Cd2InSbO6 (R3) / SevenNet-0+D3(BJ) (machine-learned potential) (remark: without LO-TO splitting) / ω<sub>max</sub>(Γ) 662 cm-1
Ba4Ge (I4/m) / PET-OMAD-S (machine-learned potential) (remark: without LO-TO splitting) / ω<sub>max</sub>(Γ) 119 cm-1
LiTaO<sub>3</sub> (lithium tantalate) (Cmcm, no. 63) / GGA-PBEsol (remark: without LO-TO splitting) / ω<sub>max</sub>(Γ) 878 cm-1
BaZnGe<sub>2</sub>O<sub>6</sub> (R-3, no. 148) / WC (remark: without LO-TO splitting) / ω<sub>max</sub>(Γ) 619 cm-1
CdAl<sub>2</sub>SiO<sub>6</sub> (R3, no. 146) / MACE-MPA-0 (machine-learned potential) (remark: without LO-TO splitting) / ω<sub>max</sub>(Γ) 800 cm-1
Rb3NaS2 (P-4m2) / GGA-PBEsol (remark: without LO-TO splitting) / ω<sub>max</sub>(Γ) 186 cm-1
C<sub>2</sub>H<sub>6</sub>IAs (Pbca, no. 61) / PET-OMAD-S+D3(BJ) (machine-learned potential) (remark: without LO-TO splitting) / ω<sub>max</sub>(Γ) 3075 cm-1
Co<sub>4</sub>AgAl<sub>5</sub> (P4/mmm, no. 123) / MACE-MPA-0 (machine-learned potential) (remark: without LO-TO splitting) / ω<sub>max</sub>(Γ) 362 cm-1
Ru2RhAl (P4/mmm) / GGA-PBEsol (remark: without LO-TO splitting) / ω<sub>max</sub>(Γ) 308 cm-1
CH<sub>6</sub>BF<sub>4</sub>N<sub>3</sub> (R3m, no. 160), at 1 GPa / rVV10 (remark: without LO-TO splitting) / ω<sub>max</sub>(Γ) 3517 cm-1
CSe2 (Pa-3) / vdW-DF2 (remark: without LO-TO splitting) / ω<sub>max</sub>(Γ) 1206 cm-1
V<sub>2</sub>PtAuNi<sub>8</sub> (P-4m2, no. 115) / MACE-MPA-0 (machine-learned potential) (remark: without LO-TO splitting) / ω<sub>max</sub>(Γ) 392 cm-1
BaSn<sub>2</sub>O<sub>3</sub> (C2/c, no. 15) / MACE-MPA-0 (machine-learned potential) (remark: without LO-TO splitting) / ω<sub>max</sub>(Γ) 560 cm-1
Zn2Hg2SeTe3 (Cm) / MACE-MPA-0 (machine-learned potential) (remark: without LO-TO splitting) / ω<sub>max</sub>(Γ) 191 cm-1
CoPtNi<sub>3</sub>Al<sub>3</sub> (P4mm, no. 99) / MACE-MPA-0 (machine-learned potential) (remark: without LO-TO splitting) / ω<sub>max</sub>(Γ) 341 cm-1
Ti<sub>3</sub>Ir (P4/mmm, no. 123) / GGA-PBEsol (remark: without LO-TO splitting) / ω<sub>max</sub>(Γ) 267 cm-1
tetragonal double perovskite Cs<sub>2</sub>AgAuCl<sub>6</sub>, +0.8% [001] uniaxial strain / GGA-PBEsol (remark: without LO-TO splitting) / ω<sub>max</sub>(Γ) 324 cm-1
Y3Te2Se2 (C2/m) / PET-OMat-S (machine-learned potential) (remark: without LO-TO splitting) / ω<sub>max</sub>(Γ) 187 cm-1
C<sub>4</sub>H<sub>21</sub>NO<sub>6</sub> (P2<sub>1</sub>/m, no. 11), at 2 GPa / CHGNet 0.3.0+D3(BJ) (machine-learned potential) (remark: without LO-TO splitting) / ω<sub>max</sub>(Γ) 3212 cm-1
Cu2SnSTe2 (P3m1) / GGA-PBEsol (remark: without LO-TO splitting) / ω<sub>max</sub>(Γ) 197 cm-1
HfSc<sub>2</sub>Cu (P4/mmm, no. 123) / PET-OMat-S (machine-learned potential) (remark: without LO-TO splitting) / ω<sub>max</sub>(Γ) 197 cm-1
Zn<sub>2</sub>GeO<sub>4</sub> (zinc germanate) (R-3, no. 148), -2% [0001] uniaxial strain / PET-OMAD-S+D3(BJ) (machine-learned potential) (remark: without LO-TO splitting) / ω<sub>max</sub>(Γ) 785 cm-1; vs experiment: unstrained Zn2GeO4 (R-3): highest zone-centre phonon 802 cm⁻¹ (micro-Raman)
Ti<sub>3</sub>Fe<sub>4</sub>Sn (P4/mmm, no. 123) / SevenNet-l3i5 (machine-learned potential) (remark: without LO-TO splitting) / ω<sub>max</sub>(Γ) 311 cm-1
Sr2HfSe4 (I4/mmm) / PET-MAD-S 1.6 (machine-learned potential) (remark: without LO-TO splitting) / ω<sub>max</sub>(Γ) 242 cm-1
LaIrPd (Imma, no. 74) / PET-MAD-S 1.6 (machine-learned potential) (remark: without LO-TO splitting) / ω<sub>max</sub>(Γ) 209 cm-1
Fe6Al2O (Fm-3m) / r²SCAN (remark: doubtful; without LO-TO splitting) / ω<sub>max</sub>(Γ) 436 cm-1
Cd<sub>4</sub>Zn<sub>2</sub>Se<sub>5</sub>Te (P3m1, no. 156) / Stillinger-Weber (force field) (remark: without LO-TO splitting) / ω<sub>max</sub>(Γ) 311 cm-1
Y<sub>4</sub>AsC<sub>2</sub>Se (P2/m, no. 10) / GGA-PBEsol (remark: without LO-TO splitting) / ω<sub>max</sub>(Γ) 460 cm-1
BaMgYTaO6 (F-43m) / BEEF-vdW (remark: without LO-TO splitting) / ω<sub>max</sub>(Γ) 814 cm-1
Na<sub>5</sub>AuCl<sub>4</sub> (C2/m, no. 12) / PET-OMAD-S+D3(BJ) (machine-learned potential) (remark: without LO-TO splitting) / ω<sub>max</sub>(Γ) 220 cm-1
CClN (Pmmn, no. 59), at 1.5 GPa / rVV10 (remark: without LO-TO splitting) / ω<sub>max</sub>(Γ) 2183 cm-1; vs experiment: CClN (Pmmn) at ambient pressure: highest zone-centre phonon 2210 cm⁻¹ (polycrystal, 78 K, Raman)
Gd2Si2O7 (C2/m) / GGA-PBEsol (remark: without LO-TO splitting) / ω<sub>max</sub>(Γ) 1041 cm-1